When VB4 (Immm) is calculated with r2SCAN meta-GGA, the bulk modulus K is 264 GPa. We ran r2SCAN meta-GGA on Y4Al4O11 (P1) and found that its bulk modulus K is 186 GPa. When AlTi3Mo2N3 (P4/mmm) is calculated with r2SCAN meta-GGA, the bulk modulus K is 240 GPa. We ran r2SCAN meta-GGA on GaAl3N4 (Pmn21) and found that its bulk modulus K is 207 GPa. When CrB-type YGe (Cmcm) is calculated with r2SCAN meta-GGA, the bulk modulus K is 85 GPa. When Ca2Al3O6 (I-43m) is calculated with r2SCAN meta-GGA, the bulk modulus K is 53 GPa. We ran r2SCAN meta-GGA on ScWC2 (R-3m) and found that its bulk modulus K is 270 GPa. When SrCu2InSn (P4/nmm) is calculated with r2SCAN meta-GGA, the bulk modulus K is 62 GPa. We ran DFT (PBEsol) on KNaLiAs (R3m) and found that its bulk modulus K is 14 GPa. When Fe7TaO12 (Cc) is calculated with r2SCAN meta-GGA, the bulk modulus K is 187 GPa. When NaSr2Y2AsS4 (C2/m) is calculated with r2SCAN meta-GGA, the bulk modulus K is 56 GPa. When SrPbHf2O6 (Pmn21) is calculated with r2SCAN meta-GGA, the bulk modulus K is 153 GPa. We ran r2SCAN meta-GGA on LaBi3Ge3Se3S9 (Cc) and found that its bulk modulus K is 29 GPa. We ran r2SCAN meta-GGA on MoCoP (Pnma) and found that its bulk modulus K is 265 GPa. We ran r2SCAN+rVV10 on Cs4TeI2 (Cmmm) and found that its bulk modulus K is 5 GPa. We ran r2SCAN meta-GGA on Bi3Al5O12 (Ia-3d) and found that its bulk modulus K is 174 GPa. We ran r2SCAN+D4 on W2MoB3 (Cmcm) and found that its bulk modulus K is 355 GPa. We ran r2SCAN meta-GGA on Ta2NbC2N (P63/mmc) and found that its bulk modulus K is 332 GPa. When BaPt2Be2 (I4/mmm) is calculated with r2SCAN meta-GGA, the bulk modulus K is 70 GPa. When KGeNbO5 (Pna21) is calculated with r2SCAN meta-GGA, the bulk modulus K is 64 GPa. We ran r2SCAN+rVV10 on trigonal BaSi2 (P-3m1) and found that its bulk modulus K is 57 GPa. In the lab, BaSi2 (Pnma) shows a bulk modulus of 27.94 GPa (powder, high-pressure X-ray diffraction). When HfZrCu (I4mm) is calculated with r2SCAN meta-GGA, the bulk modulus K is 120 GPa. We ran r2SCAN meta-GGA on CsTaWO6 (Ima2) and found that its bulk modulus K is 112 GPa. We ran r2SCAN meta-GGA on GeSi4C5 (I-4) and found that its bulk modulus K is 220 GPa. When Er2Mo2O7 (P1) is calculated with r2SCAN+U, the bulk modulus K is 161 GPa. When Sc3InS6 (R3) is calculated with r2SCAN meta-GGA, the bulk modulus K is 86 GPa. When AuGaO2 (R-3m) is calculated with r2SCAN meta-GGA, the bulk modulus K is 179 GPa. We ran r2SCAN+rVV10 on CuCdScO3 (R3m) and found that its bulk modulus K is 138 GPa. When Y2(CN2)3 (C2/m) is calculated with r2SCAN meta-GGA, the bulk modulus K is 109 GPa. When Mg2In (P-62m) is calculated with r2SCAN meta-GGA, the bulk modulus K is 46 GPa. We ran r2SCAN+rVV10 on Rh2SiSe3 (Pm) and found that its bulk modulus K is 139 GPa. We ran r2SCAN+rVV10 on Mg2CdAs2 (Fdd2) and found that its bulk modulus K is 56 GPa.